Computed values

When rhombohedral GeSi<sub>3</sub> (space group R3m) is calculated with PBE, the volume is 21.2 Å³/atom.
We ran WC on rhombohedral Zn<sub>3</sub>InGaO<sub>6</sub> (space group R3m) (pressure: 12 GPa) and found that its volume is 11.2 Å³/atom.
We ran rSCAN on Ba2SnVO6 (space group P4/mmm) and found that its computed band gap is 0.00 eV.
In experiments on SiO2 (amorphous), the electron mass is 0.5 m_e (film, tunnelling effective mass, thermally grown thin oxide, Fowler-Nordheim tunnelling). When orthorhombic tridymite (silicon dioxide) (space group C222<sub>1</sub>) (+3% [010] uniaxial strain) is calculated with GLLB-SC, the electron effective mass is 0.60 m_e.
Measurements on CdTe (F-43m) find a volume of 34.01 Å³/atom (diffraction). When sphalerite-type cadmium telluride is calculated with CHGNet 0.3.0+D3(BJ) (machine-learned potential), the volume is 34.7 Å³/atom.
We ran PBEsol on trigonal B<sub>2</sub>NAs (space group P3m1) and found that its lowest optical phonon at the zone centre (negative if imaginary) is 173.5 cm⁻¹.
When BiAs (space group P63/mmc) is calculated with PBEsol, the volume is 26.7 Å³/atom.
We ran PBEsol on orthorhombic Mn<sub>3</sub>Fe<sub>5</sub> (space group Cmm2) ([100]–[001] shear strain: +2.25%) and found that its density of states within about 0.2 eV of the Fermi level is 1.200 states/eV per atom, its spin polarisation near the Fermi level is 44.96 %, its largest spin moment on one atom is 2.287 μB, its energy relative to the unstrained cell is 2.506 meV/atom and its shear stress is 3.320 GPa.
We ran PBE on trigonal Ta<sub>4</sub>CN (space group P31m) and found that its density of states within about 0.4 eV of the Fermi level is 0.328 states/eV per atom.
Measurements on CaS (Fm-3m) find a volume of 23.03 Å³/atom (diffraction). We ran LAK on rock-salt calcium sulphide (space group Fm-3m) and found that its volume is 23.6 Å³/atom.
When trigonal Zr<sub>4</sub>Nb<sub>2</sub>CN<sub>5</sub> (space group P-3m1) is calculated with MACE-MPA-0 (machine-learned potential), the shear modulus (Hill average) is 155.3 GPa, the Young's modulus (Hill average) is 394.9 GPa, the elastic constant C11 is 508.8 GPa, the elastic constant C12 is 170.3 GPa, the elastic constant C13 is 173.5 GPa and the elastic constant C33 is 541.3 GPa.
When LaAlO3 (space group Imma) is calculated with r2SCAN+D4 (remark: doubtful), the hole mass (harmonic mean over directions) is 1.579 m_e.
When a sheet of KF is calculated with PBEsol, the computed band gap is 5.23 eV.
When Mn2FeCo (space group P4mm) is calculated with PBE, the magnetic moment is 1.70 μB/atom.
We ran PET-OMat-S (machine-learned potential) on monoclinic Mo<sub>3</sub>Ru<sub>3</sub>Al<sub>5</sub> (space group Cm) (+2.4% biaxial strain in (001), no Poisson relaxation) and found that its energy relative to the unstrained cell is 16.81 meV/atom and its mean in-plane stress, positive in tension is 7.147 GPa.
We ran GFN1-xTB (tight binding) on monoclinic SnSi<sub>7</sub>C<sub>8</sub> (space group Pm) ([010]–[100] shear strain: +3%) and found that its hole mass (harmonic mean over directions) is 1.134 m_e, its energy relative to the unstrained cell is 4.055 meV/atom and its shear stress is 3.763 GPa.
When hexagonal ReSeTe (space group P-6m2) is calculated with LDA, the density of states within about 0.2 eV of the Fermi level is 0.978 states/eV per atom.
We ran PBE on rhombohedral MnSb<sub>2</sub>FeO<sub>6</sub> (space group R3) and found that its lattice constant a is 5.639 Å, its lattice constant c is 14.32 Å, its density is 5.689 g/cm³ and its mean distance to the nearest neighbour is 1.955 Å.
We ran r2SCAN on spinel NiIn<sub>2</sub>O<sub>4</sub> and found that its formation energy is -1.43 eV/atom.
We ran r2SCAN0 on orthorhombic SnTi<sub>3</sub>O<sub>8</sub> (space group Cmmm) and found that its computed band gap is 4.48 eV.
When MgZn4O5 (space group Imm2) (+1.2% uniaxial strain along [010]) is calculated with r2SCAN, the lattice constant a is 3.237 Å, the lattice constant b is 16.32 Å, the lattice constant c is 4.499 Å, the density is 5.113 g/cm³, the mean distance to the nearest neighbour is 1.971 Å and the shortest distance from O to its first shell of neighbours is 1.957 Å.
We ran PBE on RuIrCo (space group Imm2) (-1.6% uniaxial strain along [001]) and found that its magnetic moment is 0.27 μB/atom.
We ran r2SCAN+rVV10 on SnHfS2Se2 (space group P2/m) and found that its volume is 24.4 Å³/atom.
We ran PBEsol on monoclinic Na<sub>3</sub>Cr<sub>3</sub>GeO<sub>8</sub> (space group P2/m) and found that its lattice constant a is 5.013 Å, its lattice constant b is 5.893 Å, its lattice constant c is 5.697 Å, its density is 4.414 g/cm³, its mean distance to the nearest neighbour is 2.028 Å and its β of the conventional cell is 108.0 °.
We ran SevenNet-0 (machine-learned potential) on rhombohedral GaAlN<sub>2</sub> (space group R3m) and found that its volume is 11.2 Å³/atom.
When orthorhombic In<sub>2</sub>Ga<sub>2</sub>SeTe<sub>3</sub> (space group Fmm2) ((001) in-plane biaxial strain of -1.5%) is calculated with PBE, the energy relative to the unstrained cell is 2.378 meV/atom and the mean in-plane stress, positive in tension is -0.831 GPa.
When GeC (space group P-6m2) is calculated with HSE06@PBE, the computed smallest direct gap is 2.248 eV.
We ran PBE on orthorhombic WMoO<sub>6</sub> (space group Amm2) (pressure: 3 GPa) and found that its volume is 14.1 Å³/atom.
We ran SevenNet-0 (machine-learned potential) on rhombohedral LiMg<sub>2</sub>Co<sub>3</sub>O<sub>8</sub> (space group R3m) and found that its elastic constant C44 is 30.90 GPa, its Poisson's ratio (Hill average) is 0.324, its longitudinal speed of sound in a polycrystal is 5.742 km/s, its transverse speed of sound in a polycrystal is 2.932 km/s and its elastic Debye temperature is 454.3 K.
When tetragonal Sb<sub>2</sub>S<sub>2</sub>Te (space group I4/mmm) is calculated with r2SCAN, the volume is 25.7 Å³/atom.
We ran PBEsol on Sr2BN2Cl (space group R-3m) (remark: without LO-TO splitting) and found that its highest zone-center phonon is 1736 cm-1.
We ran HSEsol on half-Heusler ScPtSb (space group F-43m) and found that its computed smallest direct gap is 1.100 eV.